First-principles data

Q: What does r2SCAN+D3(BJ) give for Ga2S2Te [I41md]?
A: The computed direct band gap is 2.586 eV.

Task: estimate the GW (G0W0 from PBEsol) result for β-gallium(II) selenide (-2.25% biaxial strain parallel to (0001)).
Answer: computed direct band gap 2.304 eV
Experiment gives unstrained GaSe (P63/mmc) a smallest direct gap of 1.97 eV (powder, diffuse reflectance).

Task: estimate the GGA-PBE result for a 2D sheet of MoW3S2Se6 (in-plane εxx = εyy = +2%).
Answer: computed direct band gap 1.456 eV

Q: What does HSE06@PBE give for ZrSi5N8 [Pm] (-0.8% biaxial strain parallel to (100))?
A: The computed direct band gap is 4.038 eV.